First-principles data

(10-10)-oriented wurtzite zinc selenide surface, 6.9 Å thin film / HSE06@PBE / IP 6.3 eV [experimental value: ZnSe (phase not stated): ionisation energy = 6.82 eV (photothreshold)]
WMoS2Se2 [Cm], sheet, 2 layers / r²SCAN / IP 5.4 eV
(110)-oriented anatase-type tin dioxide surface, 5.7 Å thin film / PBE / IP 7.0 eV [experimental value: SnO2 (rutile, P42/mnm): ionisation energy = 8.5 eV]
2H-SSeW, 2D slab, 3L / HSE06 (remark: doubtful) / IP 4.1 eV
(110)-oriented niobium phosphide surface [I41md], 8.2 Å thin film / PBEsol / IP 4.0 eV
SSe3Sn2 [Pc], 2D slab, 1-layer slab / rev-vdW-DF2 (remark: doubtful) / IP 6.2 eV
(11-20)-oriented Al4C2Si surface [R-3m], 7.1 Å thin film / r²SCAN / IP 4.2 eV
rock-salt MgS [Fm-3m], (001) surface, 7.8 Å film / WC / IP 5.6 eV
(11-20)-oriented C4Si3Sn surface [P3m1], 6.4 Å thin film / PBEsol / IP 5.3 eV
BeCd4Se2Te3 [Cm], (010) surface, 8.6 Å film / LAK / IP 5.8 eV
(11-20)-oriented Ga3In2P5 surface [R3m], 7.9 Å thin film / LDA / IP 5.4 eV
(11-20)-oriented Al2PSb surface [P3m1], 10.2 Å thin film / PBEsol / IP 5.0 eV